First-principles data

Compound; Symmetry; Functional; Average volume per atom [Å³/atom]; experiment
δ′-NbN; -; MACE-MPA-0 (machine-learned potential); 10.9; volume = 10.55 Å³/atom (diffraction)
Sn3SiGe2O12; #3; MACE-MPA-0 (machine-learned potential); 16.4; -
OsCrSb3As; #6; GGA-PBEsol; 20.2; -
Sn4C3Ge; #156; CHGNet 0.3.0 (machine-learned potential); 19.1; -
NiCu; #12; GGA-PBEsol; 10.8; -
MnPdGe; #189; GGA-PBEsol; 14.3; volume = 15.17 Å³/atom (diffraction)
ordered Mo0.5W0.5O3; #123; GGA-PBE; 14.0; -
ordered Zn0.5Cd0.5In2Se4; #5; PET-MAD-S 1.6+D3(BJ) (machine-learned potential); 27.7; -
ordered PbTe0.25Se0.75; #221; PET-OMAD-S (machine-learned potential); 29.8; -
Sc3BiO6; R3; SCAN; 12.7; -
ordered GaAs0.6Sb0.4; #8; GGA-PBE; 26.3; -
CoNiCu; P3m1; MACE-MPA-0 (machine-learned potential); 11.3; -